Simulation summary

Q: What does r2SCAN give for TaCu$_2$Al$_3$ (space group P4mm)?
A: The (ρλ)_c is 12.77 10⁻¹⁶ Ω m².

Task: estimate the r2SCAN result for Ni$_2$CuAuSn$_8$ (space group I4/mmm).
Answer: volume 21.9 Å³ per atom

Task: estimate the r2SCAN+rVV10 result for LuIn$_3$GaN$_5$ (space group R3m).
Answer: average electron effective mass 0.10 mₑ

Q: What does r2SCAN0 give for InGa4BAs6 (space group P3m1) (on the lattice of InGa4BP6)?
A: The theoretical VBM–CBM gap is 1.11 eV.

Experimentally, unstrained Si (4-layer polytype, P63/mmc) has a band gap of 1.2 eV (optical transmission).
Q: What does WC give for lonsdaleite elemental silicon (uniaxial strain ∥ [0001]: -1%)?
A: The theoretical VBM–CBM gap is 0.27 eV.

Task: estimate the HSE06+D3 result for PtS$_2$O$_8$ (space group C2/m).
Answer: mean S–neighbor distance (4 nearest neighbors) 1.481 angstrom

Q: What does r2SCAN give for Gd$_3$Sc$_3$TeO$_{12}$ (space group R3)?
A: The formation energy is -3.29 eV/atom.

Task: estimate the BEEF-vdW result for BaSrCu$_2$S$_2$F$_2$ (space group P4mm) (shear strain of +2.4% between the [110] and [001] directions).
Answer: strain energy E$_s$ 1.049 meV/atom and stress in shear 0.751 GPa

Q: What does r2SCAN give for Ti$_4$Ni$_4$In$_2$BiSb (space group I$\bar{4}$) (-1% (001) biaxial strain)?
A: The lowest q = 0 optical phonon frequency ν$_{opt}$ (minus sign if imaginary) is 91.84 1/cm.

When Ta2Ni (I4/mcm) is measured, a = 6.216, c = 4.872 Å (diffraction).
Task: estimate the r2SCAN result for CuAl2-type Ta$_2$Ni.
Answer: lattice parameter a 6.189 angstrom, cell length c 4.841 angstrom, crystal density 15.07 g/cm^3, mean distance to the closest neighbouring atom 2.556 angstrom and mean Ta–neighbor distance (15 nearest neighbors) 2.982 angstrom

Q: What does r2SCAN give for AgInSn$_2$ (space group P4/mmm)?
A: The lattice parameter a is 3.303 angstrom, the cell length c is 8.928 angstrom, the crystal density is 7.845 g/cm^3, the mean distance to the closest neighbouring atom is 3.118 angstrom, the minimum distance from Ag to its nearest neighbors is 3.056 angstrom and the maximum first-shell Ag–neighbour separation r$_{max}$ is 3.303 angstrom.

Task: estimate the EAM (force field) result for MoSi2-type Ti2Pd (space group I4/mmm) (-1.5% uniaxial strain along [100]) (remark: without LO-TO splitting).
Answer: ω$_{max}$(Γ) 252 1/cm

Task: estimate the rVV10 result for ZrHf$_2$SSe$_5$ (space group P3m1).
Answer: theoretical lowest direct band-gap energy E$_{dir}$ 0.900 eV

Task: estimate the HSE06 result for AuAgIn (space group F$\bar{4}$3m).
Answer: density of electronic states g(E) within roughly 0.2 eV on either side of the Fermi level 0.341 states/eV per atom and average electron speed at the Fermi level 12.90 10⁵ m/s

Q: What does LDA give for SiGe7 (space group P-4m2) (at 8 GPa)?
A: The volume is 20.0 Å³ per atom.

Q: What does PBEsol give for Ba$_2$SrPbS$_4$ (space group P2/m) (in the unit cell of Ba$_2$SrPbSe$_4$) (remark: without LO-TO splitting)?
A: The ω$_{max}$(Γ) is 208 1/cm.